formula	space group	measured	theory	result
Ta<sub>6</sub>Mo<sub>5</sub>Ir	Immm	-	r²SCAN	density ρ 14.73 g/cm³; energy relative to competing phases -26 meV per atom; energy of cohesion 7.25 eV per atom; density of states at the Fermi level 0.50 per eV per atom
Ti<sub>5</sub>Te<sub>4</sub>	I4/m	-	r2SCAN+rVV10	total solar absorptance of a smooth, flat surface 54 %; Q<sub>LSP</sub> (−ε′/ε″) at 800 nm 0.00; optical reflectivity at a wavelength of 800 nm 51 %
NaSrZn3Si	Fmmm	-	r2SCAN+rVV10	magnetic moment 0.00 μ_B/atom
NaZr<sub>3</sub>N<sub>4</sub>	Pm-3m	-	r²SCAN	magnetic moment 0.00 μ_B/atom
Sm2O3	C2/m	-	Boltzmann equation in the hybrid HSE06	avg. phonon linewidth/frequency (300 K, BTE, HSE06) 8.54 %
InSbTe2	R3m	-	r2SCAN+rVV10	hardening of the highest Raman-active phonon for 1% linear compression 1.30 1/cm
Be5Te3Se2	I-4m2	-	Boltzmann equation in r2SCAN	Wigner coherence term as a fraction of the total lattice thermal conductivity at room temperature (r2SCAN, Boltzmann transport) 0.26 %; lattice thermal conductivity anisotropy ratio κ<sub>max</sub>/κ<sub>min</sub> at room temperature (BTE, r2SCAN) 1.87; lowest directional κ<sub>L</sub> at room temperature (r2SCAN, phonon BTE) 22.34 W/m-K; ⟨Γ/ω⟩ (phonon BTE, r2SCAN, 300 K) 0.35 %; avg. lattice thermal conductivity (LTC) at room temperature with the r2SCAN meta-GGA 35.2 W/m-K
half-Heusler TiPdSn	F-43m	-	HSE06	calculated direct gap E<sub>g</sub>^dir 1.64 eV
LuAsO4	I41/amd	-	a calculation of effective masses (r2SCAN on HSE06's structure, without spin-orbit coupling)	vertical energy spacing from the valence band edge to the next band below 0.24 eV
Ta<sub>2</sub>Be<sub>3</sub>Zn	P6<sub>3</sub>/mmc	-	r2SCAN+rVV10	magnetic moment 0.00 μ_B/atom
tellurantimony (antimony telluride)	-	-	AMSET without the carriers' screening of phonons (r2SCAN's bands fitted to HSE06's, with spin-orbit coupling)	thermoelectric power from AMSET for 10¹⁹ holes/cm³ at 600 K 247 μV/K; polar optical phonon scattering rate of holes in the pure crystal at 600 K 55.9 per ps; polar optical phonon (POP) fraction of intrinsic hole scattering at 600 K 85 %
wilkmanite (trinickel tetraselenide)	C2/m	volume 16.79 Å³/atom (diffraction)	r²SCAN	volume 17.0 Å3/atom
Sr2PrSbO6	Fm-3m	-	r²SCAN	formation energy per atom -2.73 eV per atom
luzonite-type In<sub>3</sub>GaAs<sub>4</sub>	P-43m	-	r2SCAN+rVV10	formation energy per atom -0.37 eV per atom
CaAl2(PO4)2F2	C2	-	r2SCAN+U	calculated direct gap E<sub>g</sub>^dir 6.54 eV
Bi<sub>2</sub>TiO<sub>5</sub>	Cmc2<sub>1</sub>	-	HSEsol	calculated energy gap 3.87 eV